According to OFR2, orthorhombic NiGe in Pnma has a volume of 13.2 Å³ per atom. As measured, it has a volume of 13.40 Å³/atom (diffraction).
At the HSE06 level, tetragonal SrNbNO2 in #108 ([110] axis strained uniaxially by -1%) shows a volume of 13.3 Å³ per atom.
At the r2SCAN level, orthorhombic Ca2MgPAs in #36 shows a volume of 24.5 Å³ per atom.
According to PET-OMat-S (machine-learned potential), beta-GaN has a volume of 11.8 Å³ per atom. Experiment gives GaN (P63mc) a volume of 11.52 Å³/atom (diffraction).
At the BEEF-vdW level, triclinic Sn5PbC4Ge2 in #1 shows a volume of 21.1 Å³ per atom.
At the PET-OMAD-S (machine-learned potential) level, trigonal HfZn2 in #164 shows a volume of 16.2 Å³ per atom. In experiments on HfZn2 (Fd-3m), the volume is 16.34 Å³/atom (diffraction).
According to LDA, double perovskite Sr2AlTaO6 in #225 has a volume of 11.4 Å³ per atom.
At the HSE06 level, monoclinic LaAlSeS in #6 shows a volume of 23.1 Å³ per atom.
At the HSE06 level, B19 TiAu in Pmma shows a volume of 16.9 Å³ per atom. Measurements on TiAu (Pm-3m) find a volume of 17.23 Å³/atom (diffraction).
At the rev-vdW-DF2 level, rhombohedral ordered GaTe0.5S0.5 in #160 (at a pressure of 4 GPa) shows a volume of 23.8 Å³ per atom.
According to r2SCAN, orthorhombic PbZnS2 in #31 (at a pressure of 1 GPa) has a volume of 25.2 Å³ per atom.
At the r2SCAN level, monoclinic La3PSe2 in #12 shows a volume of 28.3 Å³ per atom.
According to r2SCAN+D3(BJ), InGaSeTe in P3m1 (-1.5% biaxial strain in the (0001) plane) has a volume of 29.4 Å³ per atom.
According to PBEsol, anatase TiO2 in I41/amd (-0.75% uniaxial strain along [100]) has a volume of 11.3 Å³ per atom. Experiment gives unstrained TiO2 (I41/amd) a volume of 11.36 Å³/atom (diffraction).
According to r2SCAN+rVV10, Pb2GeSiSe8 in C2/m has a volume of 25.4 Å³ per atom.
According to PBEsol, tetragonal TaRu2In in #123 has a volume of 15.8 Å³ per atom.
According to r2SCAN, orthorhombic AlNbO4 in #30 ([100] axis strained uniaxially by +1.6%) has a volume of 10.2 Å³ per atom.
At the MS1 level, CaBiSbTiO6 in R3 shows a volume of 14.5 Å³ per atom.
According to r2SCAN, antiferrodistortive SrTiO3 ([100] axis strained uniaxially by +2%) has a volume of 12.0 Å³ per atom. In experiments on unstrained SrTiO3 (I4/mcm), the volume is 11.84 Å³/atom (diffraction).
According to PBEsol, tetragonal Fe2Mn5CoAl4 in #107 (remark: doubtful) has a volume of 11.7 Å³ per atom.
At the MS2 level, SnGeSi6 in Pmm2 (at 4 GPa) shows a volume of 21.1 Å³ per atom.
According to HISS, C15 NbCr2 in #227 has a volume of 13.4 Å³ per atom. When it is measured, the volume is 14.13 Å³/atom (diffraction).
At the r2SCAN level, Ti2SiGe in Pmmm shows a volume of 15.2 Å³ per atom.
According to r2SCAN, orthorhombic SiO2 in #72 has a volume of 12.9 Å³ per atom. As measured, SiO2 (P3121) has a volume of 12.56 Å³/atom (diffraction).